Simulation summary

HSE06+D3 gives vanadium oxydifluoride (P4mm) a calculated lowest direct bandgap of 3.79 eV and a crystal density of 3.20 g/cm3. When VOF2 (phase not stated) is measured, the density is 3.396 g/cm³ (293 K, pycnometry). HSE06 gives Ba₂Ag₅BiTe₆ (C2/m) a calculated lowest direct bandgap of 1.58 eV. HSE06 gives CaZn₂N₂ (Ibca) a calculated lowest direct bandgap of 1.46 eV. Experimentally, CaZn2N2 (trigonal, isostructural to CaMg2N2, P-3m1) has a band gap of 1.92 eV (ceramic, 300 K, photoluminescence). r²SCAN gives CdCrF₆ (R3̄) a calculated lowest direct bandgap of 0.75 eV. HSE06 gives cesium lithium sulfate (P6₃) a calculated lowest direct bandgap of 7.30 eV. r2SCAN+rVV10 predicts that alpha-silver metavanadate has a calculated lowest direct bandgap of 0.76 eV. HSE06 gives NaNbSe₂ (P6₃/mmc) a calculated lowest direct bandgap of 1.52 eV. HSE06 predicts that RhPSe (Pca2₁) has a calculated lowest direct bandgap of 2.23 eV. HSE06 predicts that KAuI4 (P21/c) has a calculated lowest direct bandgap of 1.60 eV. HSE06 predicts that Cs3BaBr5 (C2/c) has a calculated lowest direct bandgap of 5.45 eV. HSE06 gives Mn2Se2O7 (C2) a calculated lowest direct bandgap of 3.13 eV and a crystal density of 4.07 g/cm3. HSE06 gives Co₂O₂(SO₄)·3H₂O (Cc) a calculated lowest direct bandgap of 4.00 eV and a crystal density of 3.25 g/cm3. r2SCAN+D4 gives N₂H₂S₃Cl₄ (C2) a calculated lowest direct bandgap of 1.98 eV. r²SCAN gives La₂CuZrO₆ (P2₁/c) a calculated lowest direct bandgap of 0.82 eV. r2SCAN+U predicts that sodium hexafluoroniobate (Fm3̄m) has a calculated lowest direct bandgap of 6.17 eV. HSE06 predicts that RbSb₂Se₄ (P1̄) has a calculated lowest direct bandgap of 2.00 eV. r²SCAN gives MgPt(CN)₂ (I4/mmm) a calculated lowest direct bandgap of 1.60 eV. HSE06 gives La2LuAlO6 (R-3) a calculated lowest direct bandgap of 6.34 eV and a crystal density of 7.51 g/cm3. HSE06 gives Mg₅BeSb₂N₂ (P4/mmm) a calculated lowest direct bandgap of 0.67 eV. HSE06 predicts that ordered Cs₀.₇₅Li₀.₂₅F (I4̄3m) has a calculated lowest direct bandgap of 7.77 eV. r²SCAN gives FeMo(SO₄)₃ (P2₁/c) a calculated lowest direct bandgap of 0.27 eV. HSE06 gives Na₂PtC₂ (P3̄m1) a calculated lowest direct bandgap of 0.99 eV. HSE06 predicts that terbium scandate (R3̄) (remark: 4f levels left out) has a calculated lowest direct bandgap of 6.24 eV. Measurements on TbScO3 (Pnma) find a band gap of 5.61 eV (film, ellipsometry). GGA-PBE gives SbBO₄ (I4₁/amd) a calculated lowest direct bandgap of 1.24 eV. HSE06 gives RbHgRhCl₆ (Imma) a calculated lowest direct bandgap of 2.01 eV and a calculated band gap including spin-orbit coupling of 1.96 eV. HSE06 gives Li₂LaVN₃ (C2/m) a calculated lowest direct bandgap of 0.82 eV. HSE06 gives SrAl₂C₂ (P3̄m1) a calculated lowest direct bandgap of 2.15 eV, a crystal density of 3.92 g/cm3 and an energy relative to the most stable decomposition products of 31 meV atom⁻¹. r²SCAN predicts that Ba₃SrZn₂W₂O₁₂ (R3m) has a calculated lowest direct bandgap of 3.40 eV. r2SCAN+U predicts that Mn₂ThO₆ (P3̄1m) has a calculated lowest direct bandgap of 2.83 eV. HSE06 gives sodium perrhenate (I4₁/a) a calculated lowest direct bandgap of 5.13 eV. HSE06 gives Hf2TiO6 (Pca21) a calculated lowest direct bandgap of 4.44 eV, a calculated band gap including spin-orbit coupling of 4.44 eV, a crystal density of 8.49 g/cm3 and an energy relative to the most stable decomposition products of 31 meV atom⁻¹. HSE06 predicts that Zr₂SnSe₆ (P3̄1m) has a calculated lowest direct bandgap of 0.83 eV.